Computed values

- hexagonal tantalum mononitride in P6̄2m, #189, pressurized to 3 GPa: DFT (LDA) calculated energy band gap 0.00 eV [measured: TaN (ε, hexagonal, P-62m) at ambient pressure: band gap = 0 eV (a metal, no gap)]
- trigonal TaVN in P3m1, #156: DFT-PBEsol electronic DOS in a window of about ±0.2 eV centered on the Fermi energy 0.459 states/eV per atom, mean carrier speed at the Fermi energy 4.759 10⁵ m/s, polycrystalline shear modulus in the Voigt-Reuss-Hill approximation 139.3 GPa, VRH Young's modulus 355.9 GPa, elastic stiffness constant C11 487.2 GPa, elastic stiffness constant C12 125.9 GPa
- antifluorite sodium sulphide, (001) biaxial strain, ε = +1%: r2SCAN+D4 calculated E_g (direct) 3.107 eV
- tetragonal lithium carbodiimide in I4/mmm, #139: PBE0 calculated energy band gap 5.66 eV
- shandite-type Ni₃Sn₂S₂, uniaxially strained by +2.4% along [0001], zero transverse strain: DFT-r2SCAN electronic DOS in a window of about ±0.2 eV centered on the Fermi energy 0.475 states/eV per atom, strain energy per atom 4.814 meV atom⁻¹, uniaxial stress (tension positive) 3.712 GPa
- delta-TiCu: MACE-MPA-0 (machine-learned potential) average volume per atom 14.4 Å^3/atom [measured: volume = 14.08 Å³/atom (diffraction)]
- orthorhombic calcium iodide in Pnnm, #58: DFT-PBEsol (remark: without LO-TO splitting) highest Γ-point phonon frequency 194 1/cm
- cubic Ga₃BP₄ in P4̄3m, #215: DFT-PBEsol conduction-band effective mass 0.28 m0